DFT results

1. Sn3PO4F3 (space group R3): r2SCAN (remark: without LO-TO splitting) ω_max(Γ) 1046 cm^-1 [expt.: highest zone-centre phonon = 1058 cm⁻¹ (powder, FTIR absorption in KBr)]